Computed values

* β-InSe (P63/mmc): LDA calculated band gap 0.29 eV; vs measured: band gap 1.34 eV (single crystal, 17 K, optical absorption edge)
* cubic Cs<sub>2</sub>DyCuCl<sub>6</sub> (Fm-3m, cubic): GGA-PBEsol magnetic moment per atom 0.50 Bohr magnetons per atom
* trigonal titanium sesquioxide (P-31c, trigonal): GGA-PBE crystal density 4.357 g cm⁻³, mean nearest-neighbor separation 2.028 Å, cell parameter a 5.097 Å, cell parameter along the c axis 9.739 Å, minimum pair distance r<sub>min</sub> around Ti sites 2.021 Å; vs measured: Ti2O3 (trigonal, R-3c): density 4.6 g/cm³
* tetragonal HgZrO<sub>2</sub>Se (P4/mmm, tetragonal): LDA mean density of states in a window of roughly ±0.2 eV centred on E<sub>F</sub> 0.307 states/eV per atom
* hexagonal ordered Nb<sub>0.5</sub>Ta<sub>0.5</sub>P (P-6m2, hexagonal), -3% uniaxial strain along [1-100], other dimensions held: optB88-vdW mean density of states in a window of roughly ±0.2 eV centred on E<sub>F</sub> 0.169 states/eV per atom, average band velocity magnitude at E<sub>F</sub> 3.605 10⁵ m/s
* rhombohedral ordered Ga<sub>0.25</sub>Al<sub>0.75</sub>Sb<sub>0.5</sub>As<sub>0.5</sub> (R3m, rhombohedral): GGA-PBEsol (remark: without LO-TO splitting) highest Γ-point phonon frequency 356 cm⁻¹
* monoclinic ordered In<sub>0.5</sub>Ga<sub>1.5</sub>O<sub>3</sub> (Cm, monoclinic), +2% biaxial strain in the (010) plane, other dimensions held: GGA-PBEsol hole effective mass (harmonic mean over directions) 3.944 mₑ, E<sub>strain</sub> 9.179 meV atom⁻¹, mean in-plane stress (negative in compression) 6.560 GPa
* rhombohedral MgCoO<sub>2</sub> (R3m, rhombohedral): GGA-PBE (remark: not the ground state) magnetic moment per atom 0.73 Bohr magnetons per atom
* monoclinic Au<sub>3</sub>CuSn<sub>4</sub> (C2/m, monoclinic), -2% biaxial strain in the (001) plane: r²SCAN distance from gold to the furthest atom in its first coordination sphere 2.940 Å, (001) out-of-plane strain 2.524 %
* rhombohedral La<sub>3</sub>YO<sub>6</sub> (R-3, rhombohedral): GGA-PBE heat of formation -3.50 eV atom⁻¹
* hexagonal diamond elemental silicon: GFN1-xTB (tight binding) C<sub>44</sub> 34.55 GPa, Poisson's ratio from the Hill-averaged bulk and shear moduli 0.272, empirically predicted hardness H<sub>V</sub> 6.728 GPa, isotropic aggregate V<sub>P</sub> 8.197 km/s, polycrystalline shear wave velocity 4.587 km/s, elastic Debye temperature θ<sub>D</sub> 542.3 K; vs measured: Si (Fd-3m): microindentation hardness 11.27 GPa, longitudinal speed of sound 8.47 km/s, transverse speed of sound 5.32 km/s (298 K, quasi-isotropic); Si (cubic, Fd-3m): Debye temperature 645 K (single crystal); Si (phase not stated): Poisson's ratio 0.22 (isotropic average)
* orthorhombic Sr<sub>2</sub>NiBi<sub>2</sub>O<sub>6</sub> (Cmce, orthorhombic): PBE+U volume 16.9 Å³ per atom